Computed values

- Si5Ge2Sn3 (R3m), at 6 GPa: DFT-LDA volume 22 Å³ per atom
- In4Ga2PAs5 (No. 5): DFT (PBEsol) volume 26 Å³ per atom
- SrPbTiSnO6 (No. 47): PW91 volume 13 Å³ per atom
- gallium phosphate (No. 82): r2SCAN meta-GGA volume 15 Å³ per atom; vs expt.: GaPO4 (P3121): volume = 12.60 Å³/atom (173 K, diffraction)
- Ge3Si2C3 (Amm2): PET-OMAD-S (machine-learned potential) volume 14 Å³ per atom
- Bi2SbS3 (No. 164), at 0.5 GPa: DFT-LDA volume 23 Å³ per atom
- cubic perovskite KNiF3 (Pm-3m): DFT (PBE) volume 13 Å³ per atom
- TaWTe4 (No. 187): rev-vdW-DF2 volume 26 Å³ per atom
- Li2NaAs (No. 225): DFT (PBE) volume 17 Å³ per atom
- InB3N4 (No. 215): DFT-LDA volume 8 Å³ per atom
- Ag2In3 (No. 12): PET-OMat-S (machine-learned potential) (remark: doubtful: it relaxed to a cell whose proportions differ from the given one's by over 8%) volume 23 Å³ per atom
- MnFe3Pd2Co2 (P4mm): PET-OMat-S (machine-learned potential) volume 13 Å³ per atom
- HfGeSi2O8 (No. 17): r2SCAN meta-GGA volume 10 Å³ per atom
- KBiHf2O6 (Fm-3m): DFT (PBEsol) volume 14 Å³ per atom
- Pt2Ag2AlAs (P4mm), -1% biaxial strain in the (100) plane: DFT (PBEsol) volume 17 Å³ per atom
- Zn4CrAlO7 (No. 194): PBE+U volume 11 Å³ per atom